1. SbNb2VO10 in No. 6: r²SCAN Sb-site bond length averaged over the 6 nearest neighbours 1.957 Å
2. IrWO5 in No. 38, -1.6% biaxial strain in the (001) plane: MACE-MPA-0 (machine-learned potential) V/N 13.4 A^3/atom
3. NaLaFeTaO6 in No. 216, at 6 GPa: GGA-PBE computed band gap E_g 0.00 eV
4. In2SbAs in P-4m2, +3% biaxial strain in the (001) plane: GGA-PBEsol computed band gap E_g 0.00 eV; vs lab value: InAs0.50Sb0.50 (alloy, zinc blende, F-43m): band gap 0.11 eV (film, 5 K, magneto-infrared transmission)
5. La3ScGe3 in No. 187, at 3 GPa: SevenNet-l3i5 (machine-learned potential) (remark: doubtful: it relaxed to a cell whose proportions differ from the given one's by over 8%) V/N 26.4 A^3/atom
6. VNbCN in No. 160, -1.6% biaxial strain in the (0001) plane: r²SCAN average DOS within approximately ±0.2 eV of the Fermi level 0.401 states/eV per atom, Fermi velocity averaged over the Fermi surface 4.897 10⁵ m/s, total energy per atom referenced to zero strain 10.05 meV/atom, mean biaxial stress (tension positive) -10.13 GPa
7. PbZnSe2 in No. 156, at 2 GPa: DFT-LDA V/N 26.6 A^3/atom
8. Ba3Ti2SnO9 in No. 65, +0.75% biaxial strain in the (010) plane: GGA-PBEsol total energy per atom referenced to zero strain 1.417 meV/atom, mean biaxial stress (tension positive) 2.584 GPa
9. Li2TaNbO6 in No. 148: HSE06@PBE computed band gap E_g 4.83 eV
10. In2PAs in No. 115: r²SCAN (remark: without LO-TO splitting) highest-frequency Γ mode without LO–TO splitting 298 cm-1
11. In2AlAs2Sb in No. 156: PET-MAD-S 1.6 (machine-learned potential) V/N 28.5 A^3/atom
12. LiPbTiH6 in F-43m, +2% biaxial strain in the (001) plane: PET-OMat-S (machine-learned potential) V/N 12.0 A^3/atom
13. Ag2GaVTe4 in No. 82, +3% uniaxial strain along [001]: DFT-LDA lattice parameter a 6.072 Å, c-axis length 12.48 Å, theoretical density 6.111 g cm⁻³, average nearest-neighbour interatomic distance 2.617 Å, smallest first-neighbour distance of vanadium 2.578 Å, maximum first-shell V–neighbour separation r_max 2.578 Å
14. GaAl4P5 in No. 82: r²SCAN+D3(BJ) (remark: doubtful: it includes the strain energy of another functional's geometry) enthalpy of formation -0.68 eV per atom
15. MgI2 in R-3m, -1.6% biaxial strain in the (0001) plane: SevenNet-l3i5+D3(BJ) (machine-learned potential) total energy per atom referenced to zero strain 3.214 meV/atom, mean biaxial stress (tension positive) -0.983 GPa
16. LiTi3Se6 in No. 164: PBE+D3(BJ) V/N 19.4 A^3/atom
17. KBe2BO3F2 in No. 155: GGA-PBEsol hole effective mass (harmonic mean over directions) 2.560 m0
18. RuNiSi4 in No. 166: GGA-PBE average DOS within approximately ±0.2 eV of the Fermi level 0.349 states/eV per atom
19. Ti4WN5 in No. 71: GGA-PBEsol theoretical density 7.842 g cm⁻³, average nearest-neighbour interatomic distance 2.099 Å, lattice parameter a 2.977 Å, lattice constant b 4.214 Å, c-axis length 15.03 Å, W-site bond length averaged over the 6 nearest neighbours 2.135 Å
20. spinel CoNi2O4 in Fd-3m: r²SCAN average DOS within approximately ±0.4 eV of the Fermi level 0.582 states/eV per atom, spin polarization near the Fermi level 78.41 %, largest atomic spin magnetic moment 2.193 μ_B
21. cubic BaTiO3, +4.5% uniaxial strain along [001]: GGA-PBE electron effective mass 0.60 m0; vs lab value: BaTiO3 (P4mm): electron mass 6.5 m_e (n-type)
22. half-Heusler DyPtBi, +3.6% biaxial strain in the (001) plane, other dimensions held: GGA-PBEsol average DOS within approximately ±0.2 eV of the Fermi level 2.915 states/eV per atom, Fermi velocity averaged over the Fermi surface 0.549 10⁵ m/s, spin polarization near the Fermi level -92.12 %, largest atomic spin magnetic moment 4.671 μ_B, total energy per atom referenced to zero strain 31.56 meV/atom, mean biaxial stress (tension positive) 6.170 GPa
23. CuInGeS4 in No. 82, +2.4% biaxial strain in the (001) plane: GGA-PBEsol computed band gap E_g 1.01 eV
24. CoWP in No. 62, +3% shear strain between [100] and [010]: GGA-PBE average nearest-neighbour interatomic distance 2.252 Å, smallest first-neighbour distance of tungsten 2.384 Å, maximum first-shell W–neighbour separation r_max 3.093 Å
25. CsGaF4 in I-4m2: SCAN computed lowest direct band-gap energy E_dir 6.466 eV
26. CdGeP2 in No. 160, -3% biaxial strain in the (0001) plane: DFT-LDA (remark: doubtful) Fermi velocity averaged over the Fermi surface 4.038 10⁵ m/s
27. W5Si3 in No. 140, +2% uniaxial strain along [001], other dimensions held: GGA-PBE average DOS within approximately ±0.4 eV of the Fermi level 0.583 states/eV per atom
28. MgPb in No. 51, +3% biaxial strain in the (001) plane: GGA-PBEsol (remark: without LO-TO splitting) highest-frequency Γ mode without LO–TO splitting 182 cm-1
29. SiO2 in No. 70: GGA-PBE computed lowest direct band-gap energy E_dir 5.752 eV; vs lab value: SiO2 (P42/mnm): optical gap 8.75 eV (single crystal, 290 K, optical absorption threshold)
30. MgZnO2 in No. 166: DFT-LDA theoretical density 5.480 g cm⁻³, average nearest-neighbour interatomic distance 2.087 Å, lattice parameter a 2.974 Å, c-axis length 14.45 Å, d_min(Zn–any atom) 2.116 Å
31. SrInMnO4 in I4mm: r²SCAN (remark: not the ground state) V/N 12.5 A^3/atom
32. Ti3AlSi in No. 221: MACE-MPA-0 (machine-learned potential) (remark: without LO-TO splitting) highest-frequency Γ mode without LO–TO splitting 583 cm-1